Simulation summary

When GaAl2P2Sb [I-4m2] is calculated with DFT-PBEsol (remark: doubtful), the orientationally averaged effective hole mass (harmonic average) is 0.224 m₀.

We ran DFT (LDA) on cubic potassium antimonide and found that its conduction-band effective mass is 0.13 m₀.

We ran PET-OMAD-S (machine-learned potential) on L12 HfAl3 [Pm-3m] and found that its G_VRH is 46.35 GPa, its E_VRH is 121.3 GPa, its C11 is 148.4 GPa, its C12 is 84.21 GPa, its C44 is 59.32 GPa and its Poisson's ratio νH in the Hill approximation is 0.308.

When CaZn2As2 [P-3m1] is calculated with DFT-PBE, the cell volume per atom is 21.4 A^3/atom. Experiment gives CaZn2As2 (P-3m1) a volume of 21.03 Å³/atom (diffraction).

When ordered Sn0.75Si0.25O2 [Immm] is calculated with DFT (LDA), the conduction-band effective mass is 0.24 m₀.

We ran PBE0@PBE on NaTlO2 [R-3m] (at p = 3 GPa) and found that its theoretical VBM–CBM gap is 2.54 eV.

We ran WC on TiRuAl2 [F-43m] and found that its conduction-band effective mass is 0.42 m₀.

When zinc-blende AlAs [F-43m] (-1% biaxial strain in the (111) plane) is calculated with DFT-PBE, the theoretical Eg (direct) is 2.005 eV. When unstrained AlAs (F-43m) is measured, the smallest direct gap is 3.13 eV (Gamma-Gamma).